Computed values

At the r²SCAN+D3(BJ) level, As₂Se₃ (diarsenic triselenide) (#12) shows a calculated electronic band gap of 0.77 eV. Experimentally, As2Se3 (amorphous) has an optical gap of 1.8 eV (bulk glass).
At the B1WC level, Br1 I2 In1 Pb1 (#8) (using the InSnI₂Br cell parameters) shows a calculated electronic band gap of 2.28 eV.
At the HISS level, Ca1 Ir1 N1 (#131) (remark: doubtful: it relaxed to a cell whose proportions differ from the given one's by over 8%) shows a calculated electronic band gap of 0.00 eV.
According to evGW@r²SCAN, ordered Mg₀.₄Zn₀.₆O (#8) (using the Cd₂Zn₃O₅ cell parameters) has a calculated electronic band gap of 3.78 eV. Experiment gives Mg0.4Zn0.6O (alloy, wurtzite, P63mc) an optical gap of 4.35 eV (film, 298 K, direct-gap plot, excitonic edge, barrier layer, optical transmittance).
According to HISS, ordered FrNaTe₀.₇₅Se₀.₂₅ (#107) (+3% strain along the [110] axis, no transverse cell relaxation) has a calculated electronic band gap of 2.63 eV.
According to HSE06, ordered Mg₀.₂Cd₀.₄Hg₀.₄O (#1) has a calculated electronic band gap of 0.80 eV.
At the r²SCAN+SOC level, Au3 Sc4 (#166) shows a calculated electronic band gap of 0.00 eV.
At the DD-RSH-CAM level, MgPtO3 (Cmcm) shows a calculated electronic band gap of 4.27 eV.
At the HSE12 level, Ga3 N4 Y1 (#121) shows a calculated electronic band gap of 3.30 eV.
At the HSE06 level, Al1 Ga1 Ti1 (#129) (using the HfGaAl cell parameters) shows a calculated electronic band gap of 0.00 eV.
According to HSE06, BaRhIrGa2 (I-4m2) has a calculated electronic band gap of 0.00 eV.
According to LMBJ, ordered In₀.₇₅Ga₀.₂₅P₀.₅Sb₀.₅ (#5) (under biaxial strain of +1% in the (100) plane) has a calculated electronic band gap of 0.75 eV.
According to HSE12, Ag2 Ga1 Sc1 (#123) (using the ScPd₂Ga cell parameters) has a calculated electronic band gap of 0.00 eV.
According to r2SCAN, Ni7 Pt1 (#225) has a calculated electronic band gap of 0.00 eV.
At the r2SCAN level, ordered Si₀.₇₅Ge₀.₂₅O₂ (#47) shows a calculated electronic band gap of 4.95 eV.
At the LDA level, Pb₂O₃ (dilead trioxide) (#14) (pressure: 12 GPa) shows a calculated electronic band gap of 0.96 eV.
At the HSE06 level, Cu2 Lu1 O4 (#88) shows a calculated electronic band gap of 0.00 eV.
At the GW (G₀W₀@HSE06) level, wurtzite indium monoarsenide (-1.6% uniaxial deformation along [0001]) shows a calculated electronic band gap of 0.65 eV. In the lab, InAs (wurtzite, P63mc) shows a band gap of 0.44 eV (nanostructure, 300 K, polarized photocurrent spectroscopy).
At the LDA+SOC level, Au2 Ga2 Hf1 La1 (#187) shows a calculated electronic band gap of 0.00 eV.
At the ωB97X level, WMoO6 (R3m) shows a calculated electronic band gap of 8.77 eV.
At the LAK level, ordered SnSSe₀.₅Te₀.₅ (#156) shows a calculated electronic band gap of 0.00 eV.
According to r2SCAN, In1 Pd2 Y1 (#194) (pressure: 9 GPa) has a calculated electronic band gap of 0.00 eV.
According to r²SCAN-L, Au3 F2 S1 (#71) has a calculated electronic band gap of 0.00 eV.
At the r²SCAN+D4 level, ordered GaTe₀.₅S₀.₅ (#164) shows a calculated electronic band gap of 1.14 eV.